Simulation summary

[PBE] Fe₂CoNi in P4/mmm: volume = 11.6 Å³/atom
[PBE] Tm₃Cr₇Si₂ in P6₃/mmc: volume = 15.4 Å³/atom
[r2SCAN] B2 cobalt aluminide: volume = 11.2 Å³/atom
[PET-MAD-S 1.6 (machine-learned potential)] B2 MgAg in Pm-3m: volume = 18.0 Å³/atom; vs expt.: volume 16.85 Å³/atom (diffraction)
[SevenNet-0 (machine-learned potential)] Zr₂CN in P-1: volume = 12.8 Å³/atom
[revPBE] gold (Au) in Fm-3m: volume = 18.6 Å³/atom; vs expt.: volume 16.96 Å³/atom (diffraction)
[Stillinger-Weber (force field)] Cd₃HgS₃Se in Pm, +3% axial strain in the [001] direction: volume = 26.0 Å³/atom
[LDA] MnP-type nickel monosilicide, +2.4% axial strain in the [001] direction: volume = 11.7 Å³/atom; vs expt.: unstrained NiSi (Pnma): volume 12.09 Å³/atom (diffraction)
[WC] ScAg₂Mg in Fm-3m: volume = 18.5 Å³/atom
[LDA] Mn₂PtNi in Pmmm, (001)-plane biaxial strain: +1% (remark: doubtful): volume = 11.6 Å³/atom
[PBE] Si3Sb4 in P63: volume = 32.8 Å³/atom
[CHGNet 0.3.0 (machine-learned potential)] Ti₄H₅ in P-42m, (001)-plane biaxial strain: -3%: volume = 8.9 Å³/atom
[GFN1-xTB (tight binding)] Ti₅CN₄ in Immm, -0.8% axial strain in the [001] direction: volume = 9.3 Å³/atom
[PET-OMAD-S (machine-learned potential)] WC-type molybdenum phosphide, (10-10)-plane biaxial strain: -1%: volume = 13.9 Å³/atom; vs expt.: unstrained MoP (P-6m2): volume 14.35 Å³/atom (diffraction)
[PBEsol] In₄Ga₂P₃Sb₃ in Cm: volume = 27.7 Å³/atom
[PBEsol] Ba₃HfTi₂O₉ in P4/mmm, pressurized to 6 GPa: volume = 12.8 Å³/atom
[MACE-MPA-0 (machine-learned potential)] Ti₃GeO₈ in P2/m: volume = 10.4 Å³/atom
[AM05] CaAg₅ in P6/mmm: volume = 20.5 Å³/atom
[PET-OMat-S (machine-learned potential)] AgAuO in P4/mmm, at 2.5 GPa: volume = 16.1 Å³/atom
[PBEsol] sodium lanthanum oxide (NaLaO₂) in R-3m: volume = 15.9 Å³/atom
[PBE] Ni₂Ga₃ in P-3m1: volume = 14.2 Å³/atom; vs expt.: volume 13.89 Å³/atom (diffraction)
[PBEsol] Ti4Al2CN in P-3m1: volume = 13.3 Å³/atom
[PET-MAD-S 1.6 (machine-learned potential)] TiNbSi4 in Amm2: volume = 14.4 Å³/atom
[MACE-MPA-0 (machine-learned potential)] Li2Cd2NP in R3m: volume = 16.0 Å³/atom
[r2SCAN] TiSiO4 in P2, at 5 GPa: volume = 13.7 Å³/atom
[MACE-MPA-0 (machine-learned potential)] GdZnPO in R-3m, +0.5% uniaxial strain along [1-100]: volume = 17.2 Å³/atom
[SevenNet-l3i5 (machine-learned potential)] corundum-type gallia: volume = 10.1 Å³/atom; vs expt.: Ga2O3 (C2/m): volume 10.44 Å³/atom (273 K, diffraction)
[GFN1-xTB (tight binding)] InGa₂AlP₄ in Pm, -2% axial strain in the [001] direction: volume = 22.7 Å³/atom
[PBE] PtCuAl₄ in P4/mmm: volume = 17.2 Å³/atom
[PBEsol] Ga2PAs in P3m1: volume = 21.3 Å³/atom
[PBE+D3(BJ)] SbVS₄ in P-6m2: volume = 19.2 Å³/atom
[SevenNet-l3i5+D3(BJ) (machine-learned potential)] Al₂TaNbN₄O₂ in P1: volume = 16.4 Å³/atom